Calculated properties

We ran rev-vdW-DF2 on Cl substituting for S (site 1 of 4) in TaMo3S8 in P-6m2 (1 in 24) (remark: doubtful: it includes the strain energy of another functional's geometry) and found that its substitution energy is -0.5 eV.
When orthorhombic PdPtGeSi in Pmn21 is calculated with PBEsol, the volume is 15 Å³ per atom.
We ran r2SCAN on tetragonal LaRuSi in P4/nmm and found that its lattice constant a is 4.247 Å and its lattice constant c is 7.183 Å. Experimentally, LaRuSi (P4/nmm) has a = 4.211, c = 7.078 Å (diffraction).
We ran LDA on a (100) thin film of NaAlSi (thickness ≈ 8 Å, Zn substituted for the outermost Al) and found that its mean distance to the nearest neighbour is 2.640 Å, its height between the outermost atoms is 6.197 Å and its distance from a replaced site to the nearest atom of the rest of the film is 2.402 Å.
When a neutral B vacancy (site 1 of 2) in Mg2AlB6 in P6/mmm (36-atom cell) is calculated with r2SCAN, the density of states within about 0.4 eV of the Fermi level is 0.161 states/eV per atom.
We ran PBEsol on the (10-10) surface of 4H-SiC in P63mc (10.7 Å film, hydrogen-capped) and found that its electron affinity is 2.5 eV.
We ran HSE06@PBE on GaP in R-3m and found that its calculated smallest direct gap is 1.869 eV. In the lab, GaP (F-43m) shows a smallest direct gap of 2.77 eV (298 K, spectroscopic ellipsometry).
We ran HSE06 on a S-for-P substitution (S_P) (next to 4 Ga) in trigonal InGa2P2As in P3m1 (on 1 of 8 sublattice sites) (remark: doubtful) and found that its net spin moment of the cell is 0.000 μB and its largest spin moment on one atom is 0.000 μB.
We ran SCAN on a Ti-for-Al substitution (Ti_Al) in trigonal ordered Ga0.5Al0.5As0.5Sb0.5 in P3m1 (on 1 of 9 sublattice sites) (remark: doubtful: it includes the strain energy of another functional's geometry) and found that its substitution energy is 1.0 eV.
When tetragonal K2La2Zr3SnO12 in I4mm is calculated with PBE, the highest zone-centre vibration of the computed cell is 800.8 cm⁻¹.
When the (001) surface of LiAgF4 in P21/c (8.1 Å film) is calculated with PBEsol, the mean distance to the nearest neighbour is 1.855 Å, the distance between the film's outermost nuclei is 7.281 Å and the shortest distance between two atoms is 1.788 Å.
We ran PBE+D3(BJ) on the neutral Se vacancy (V_Se) (site 1 of 3) in trigonal ordered MoSSe0.75Te0.25 in P3m1 (36-atom supercell) and found that its mean outward shift of the defect site's first shell of neighbours is -0.021 Å and its largest shift of a host atom is 0.043 Å.
We ran HSE06 on the neutral O vacancy (V_O) in orthorhombic bismuth oxysulfide (Bi2O2S) in Fmmm (25-atom supercell) and found that its calculated widest gap near the Fermi level is 1.336 eV and its calculated gap between filled and empty levels is 1.336 eV.
We ran r2SCAN on the (110) surface of galena (PbS) in Fm-3m (6.4 Å film) (remark: doubtful: it includes the strain energy of another functional's geometry) and found that its surface energy is 0.7 J/m².
When a neutral N vacancy (next to 4 Al) in GaAlN2 in P3m1 (under +1.6% of biaxial strain in the (0001) plane, 32-atom cell) is calculated with PBEsol, the calculated widest gap near the Fermi level is 2.190 eV and the calculated gap between filled and empty levels is 0.000 eV.
When orthorhombic ordered Al0.5Ga0.5P0.25Sb0.75 in Amm2 is calculated with PET-OMAD-S (machine-learned potential), the energy of formation is -0.2 eV per atom.
We ran PBEsol on the (100) surface of collapsed tetragonal CaFe2As2 in I4/mmm (5.9 Å film) (remark: doubtful) and found that its density of states within about 0.2 eV of the Fermi level is 1.140 states/eV per atom.
We ran PBE on a (100) slab of monoclinic Mg4PdZn in C2/m (5.0 Å thin film) and found that its surface energy is 0.7 J/m².
We ran HSE06@PBE on a sheet of Bi4SSeTe4 in C2/m (1 layer) and found that its ionization potential is 5.7 eV.
We ran PBEsol on orthorhombic ordered In0.5Ga0.5P0.25As0.75 in Pmm2 (remark: doubtful: the smearing may have much effect on the result) and found that its shear modulus (Hill average) is 33.87 GPa, its Young's modulus (Hill average) is 85.57 GPa, its Poisson's ratio (Hill average) is 0.263, its Vickers hardness (empirical estimate) is 5.114 GPa, its longitudinal speed of sound in a polycrystal is 4.475 km/s and its transverse speed of sound in a polycrystal is 2.537 km/s.
We ran r2SCAN on a two-dimensional structure of tantalum disulfide (TaS2) and found that its density of states within about 0.4 eV of the Fermi level is 0.445 states/eV per atom.
When a (110) slab of niobium (Nb) (11.7 Å thin film) is calculated with PBE, the mean distance to the nearest neighbour is 2.800 Å, the distance between the film's outermost nuclei is 9.153 Å and the shortest distance between two atoms is 2.784 Å.
We ran PBE on a P-for-C substitution (P_C) (3-fold site) in rhombohedral ZrSiC2 in R3m (on 1 of 14 sublattice sites) and found that its calculated widest gap near the Fermi level is 1.001 eV and its calculated gap between filled and empty levels is 0.000 eV.
We ran PBEsol on a (010) slab of orthorhombic TaWO4 in Cmmm (10.7 Å thin film) and found that its work function is 4.8 eV.
When the neutral Cd vacancy (V_Cd) (site 2 of 2) in trigonal MgCd2Zn3O6 in P3m1 (36-atom supercell) is calculated with PBEsol (remark: doubtful: the moment doesn't fit the electron count, so bands are partly filled on this k-mesh), the net spin moment of the cell is 1.745 μB and the largest spin moment on one atom is 0.347 μB.
When monoclinic LuZr in Cm is calculated with PET-OMat-S (machine-learned potential), the energy of formation is 0.0 eV per atom.
When beta-HgS in F-43m is calculated with HSE06, the calculated band gap is 0.5 eV. Measurements on HgS (F-43m) find an optical gap of 0.54 eV (film, absorption edge from transmission and reflection).
We ran r2SCAN+D3(BJ) on tetragonal Ge2CO2 in I-4m2 and found that its calculated smallest direct gap is 1.899 eV.
When orthorhombic antimony telluride (Sb2Te3) in Pnma is calculated with PBE+D4, the volume is 32 Å³ per atom. When Sb2Te3 (R-3m) is measured, the volume is 31.97 Å³/atom (302 K, diffraction).
When trigonal PbSi3C4 in P3m1 is calculated with HSEsol, the calculated band gap is 1.2 eV.
When rhombohedral yttrium oxide (Y2O3) in R-3c is calculated with PBE, the energy of formation is -3.6 eV per atom. Experimentally, Y2O3 (C) has a formation enthalpy of -1905.3 kJ/mol (298 K).
When a neutral S vacancy (next to 1 Mo and 2 W) in a sheet of MoWS4 (36-atom cell, from the pure elements) is calculated with PBEsol, the defect formation energy is 3.0 eV.